Computed values

We ran r2SCAN on Zr<sub>4</sub>Cu<sub>3</sub>P<sub>8</sub> in P-4m2 and found that its V/N is 15.7 Å^3/atom.
When CuZnAl<sub>4</sub> in I4<sub>1</sub>/amd is calculated with r2SCAN, the V/N is 16.4 Å^3/atom.
When CaMg<sub>3</sub>Br<sub>8</sub> in R-3m is calculated with r2SCAN+rVV10, the V/N is 28.0 Å^3/atom.
We ran r2SCAN on ThOsH<sub>6</sub> in R-3m and found that its V/N is 8.7 Å^3/atom.
When La<sub>8</sub>GeSe<sub>3</sub>S<sub>4</sub> in R-3m is calculated with r2SCAN+rVV10, the V/N is 27.0 Å^3/atom.
When Nb<sub>3</sub>VMo<sub>4</sub> in Pmmm is calculated with r2SCAN, the V/N is 16.1 Å^3/atom.
When C7H6Cl3NO in P212121 is calculated with r2SCAN+rVV10, the V/N is 12.2 Å^3/atom.
We ran r2SCAN on Sr<sub>3</sub>MgTc<sub>2</sub>O<sub>9</sub> in P-3m1 and found that its V/N is 12.2 Å^3/atom.
In the lab, MnAsO4 (P21/c) shows a volume of 11.89 Å³/atom (293 K, diffraction). When MnAsO<sub>4</sub> in Cc is calculated with r2SCAN+U, the V/N is 11.2 Å^3/atom.
When TaHPo<sub>2</sub> in R3m is calculated with r2SCAN+rVV10, the V/N is 22.1 Å^3/atom.
When K<sub>2</sub>Cu(C<sub>2</sub>O<sub>4</sub>)<sub>2</sub>·4H<sub>2</sub>O in P2<sub>1</sub>/c is calculated with r2SCAN+U+rVV10, the V/N is 10.4 Å^3/atom.
When Mn<sub>2</sub>SnF<sub>8</sub> in C2/m is calculated with r2SCAN+U, the V/N is 12.7 Å^3/atom.
We ran r2SCAN on CoSc<sub>6</sub>Se<sub>5</sub> in C2/m and found that its V/N is 20.5 Å^3/atom.
We ran r2SCAN+U on Cs<sub>2</sub>CuHgF<sub>6</sub> in I4/mmm and found that its V/N is 17.6 Å^3/atom.
When Ag<sub>3</sub>AuSn<sub>6</sub> in P2<sub>1</sub>/c is calculated with r2SCAN, the V/N is 23.7 Å^3/atom.
We ran r2SCAN+rVV10 on Ba<sub>5</sub>GaBr<sub>5</sub> in C2/m and found that its V/N is 41.0 Å^3/atom.
When Cm(CN<sub>2</sub>)F in Cmcm is calculated with r2SCAN, the V/N is 12.4 Å^3/atom.
When Cu<sub>8</sub>Au<sub>4</sub>Ge in Pmm2 is calculated with r2SCAN, the V/N is 14.4 Å^3/atom.
When Zr<sub>3</sub>VIn<sub>2</sub>C<sub>2</sub> in P3m1 is calculated with r2SCAN, the V/N is 17.2 Å^3/atom.
When MnScWO6 in P42nm is calculated with r2SCAN+U, the V/N is 11.3 Å^3/atom.
When Sr<sub>6</sub>Pd<sub>2</sub>Cu in C2/m is calculated with r2SCAN+rVV10, the V/N is 38.9 Å^3/atom.
We ran r2SCAN on NaCrTiS<sub>4</sub> in Cm and found that its V/N is 20.4 Å^3/atom.
We ran r2SCAN on SrZnSi in C2/m and found that its V/N is 22.0 Å^3/atom.
When AmSn(PO<sub>4</sub>)<sub>2</sub> in C2/m is calculated with r2SCAN, the V/N is 13.5 Å^3/atom.
We ran r2SCAN on Sc2CrSi2 in C2/m and found that its V/N is 17.5 Å^3/atom.
We ran r2SCAN+rVV10 on Y<sub>5</sub>Bi<sub>2</sub>Sb<sub>2</sub> in Cmce and found that its V/N is 28.8 Å^3/atom.
As measured, TaSn2 (Fddd) has a volume of 22.04 Å³/atom (diffraction). We ran r2SCAN on TaSn<sub>2</sub> in I4/mcm and found that its V/N is 22.3 Å^3/atom.
When KVO(AsO4) (Pna21) is measured, the volume is 14.31 Å³/atom (150 K, diffraction). When KVO(AsO4) in Pna21 is calculated with r2SCAN+U, the V/N is 14.3 Å^3/atom.
We ran r2SCAN+rVV10 on Cs<sub>2</sub>AlBS<sub>4</sub> in Fddd and found that its V/N is 27.9 Å^3/atom.
We ran r2SCAN on Ca<sub>2</sub>Pd(PO<sub>4</sub>)<sub>2</sub> in C2/m and found that its V/N is 13.2 Å^3/atom.
We ran r2SCAN on CsNa(BH4)2 in R-3m and found that its V/N is 12.1 Å^3/atom.
When YPdGe<sub>2</sub> in Immm is calculated with r2SCAN, the V/N is 19.3 Å^3/atom.